Calculated properties

monoclinic Sr2SnS4 in P2_1/m | PET-MAD-S 1.6 (machine-learned potential) | frequency of the lowest Γ-point optical mode (negative values denote imaginary frequencies) -70.18 1/cm
tetragonal V3Re in P4/mmm | LDA+SOC | D(E) averaged from about 0.2 eV below to about 0.2 eV above EF 0.819 states/eV per atom | Fermi velocity averaged over the Fermi surface 4.798 10⁵ m/s
magnesium oxide, uniaxially strained by +2% along [001] | GW (G0W0 from HSE06) | theoretical minimum direct band gap 8.006 eV; vs measured: unstrained MgO (rock salt, Fm-3m): band gap 7.7 eV
orthorhombic Mn4CN in Fdd2 | DFT (r2SCAN) | average distance d_avg from C to the 6 nearest atoms 1.972 Å
rhombohedral Hg2Zn3Se2Te3 in R3m | PBEsol+U | cell volume per atom 28.0 Å³/atom
hexagonal ordered ScTe0.5S0.5 in P6_3/mmc, (0001)-plane biaxial strain: -2.4% | DFT-LDA | cell volume per atom 19.0 Å³/atom
orthorhombic Ta3Al5 in Fmm2 | HSEsol | cell volume per atom 16.4 Å³/atom
trigonal ScInAlN3 in P3m1, at p = 4 GPa | hybrid DFT (HSE06) | theoretical energy gap 2.88 eV
tetragonal CaMg2Pd2 in I4/mmm | DFT (PBEsol) | cell volume per atom 20.5 Å³/atom
cassiterite (tin dioxide), (100)-plane biaxial strain: +1% | DFT (r2SCAN) (remark: without LO-TO splitting) | highest-frequency Γ mode without LO–TO splitting 756 1/cm; vs measured: unstrained SnO2 (rutile, P42/mnm): highest zone-centre phonon 782 cm⁻¹ (single crystal, B2g)
tetragonal NbZr2Zn3 in P4/mmm | DFT (r2SCAN) | E_f -0.19 eV/atom
SnIn4S7 in P-3m1 | rVV10 | frequency of the lowest Γ-point optical mode (negative values denote imaginary frequencies) -95.77 1/cm
orthorhombic Ba2SrCaTe4 in Cmmm | DFT (PBEsol) (remark: doubtful) | CBM effective mass 0.34 m_e
rhombohedral AuTaO3 in R-3c | DFT (r2SCAN) | CBM effective mass 0.42 m_e
orthorhombic SrPtNi in Imma | DFT (PBEsol) | elastic-constant Debye temperature TD 270.6 K
hexagonal W2TiMoTe8 in P-6m2, uniaxially strained by -0.75% along [11-20] | HISS (remark: doubtful) | theoretical minimum direct band gap 0.835 eV
orthorhombic Zr3SiSe in Cmcm, (001)-plane biaxial strain: +2.4% | hybrid DFT (HSE06) | D(E) averaged from about 0.2 eV below to about 0.2 eV above EF 0.349 states/eV per atom | elastic strain energy 12.16 meV/atom | mean in-plane stress (negative in compression) 3.694 GPa
rhombohedral In5Al2P4As3 in R3m, +2.4% biaxial (0001) strain at constant perpendicular cell length | DFT (r2SCAN) | frequency of the lowest Γ-point optical mode (negative values denote imaginary frequencies) 31.12 1/cm
hexagonal ScHBrI in P6_3mc, at the lattice parameters of YHBrI | rVV10 (remark: without LO-TO splitting) | highest-frequency Γ mode without LO–TO splitting 866 1/cm
Cs2SrF4 in I4/mmm, -0.5% biaxial strain in the (001) plane | WC | theoretical minimum direct band gap 5.845 eV
tetragonal Rb2MnCl4Br2 in I4/mmm | DFT (PBEsol) | CBM effective mass 0.72 m_e
tetragonal Ti3Mo2Al in P4/mmm | EAM (force field) (remark: doubtful: it relaxed to a cell whose proportions differ from the given one's by over 8%) | frequency of the lowest Γ-point optical mode (negative values denote imaginary frequencies) 107.8 1/cm
trigonal AlIn5As6 in P-31m | hybrid DFT (HSE06) | cell volume per atom 22.3 Å³/atom
Cu2AlBSe4 in I-4 | WC | hole eff. mass (directional harmonic avg.) 0.394 m_e
W2ZrTiN4 in P3m1 | hybrid DFT (HSE06) | theoretical energy gap 0.00 eV
ferroelectric orthorhombic hafnium oxide, (001)-plane biaxial strain: -1% | DFT (PBEsol) | cell volume per atom 10.9 Å³/atom; vs measured: unstrained HfO2 (P21/c): volume 11.53 Å³/atom (diffraction)
L12 Ni3In, uniaxially strained by +2% along [110] | DFT (r2SCAN) | D_calc 9.474 g cm⁻³ | nearest-neighbor distance averaged over all atoms 2.612 Å | min. Ni–1NN distance 2.612 Å | longest Ni bond length in the first coordination shell 2.668 Å | mean transverse normal strain -0.606 %
orthorhombic In2Ga2PAs3 in Pmm2 | DFT (PBEsol) (remark: without LO-TO splitting) | highest-frequency Γ mode without LO–TO splitting 324 1/cm
tetragonal Mg3TiAg4 in P4/mmm | r2SCAN+D3(BJ)-ATM | E_f -0.09 eV/atom
trigonal In3Ga3S3Te2Se in P31m | r2SCAN+D3(BJ) | cell volume per atom 27.5 Å³/atom
bcc TeF6 in Im-3m | DFT-LDA | theoretical minimum direct band gap 4.947 eV
monoclinic Ag2CdGeTe2Se2 in C2, (100)-plane biaxial strain: +0.75% | DFT-LDA | cell volume per atom 28.2 Å³/atom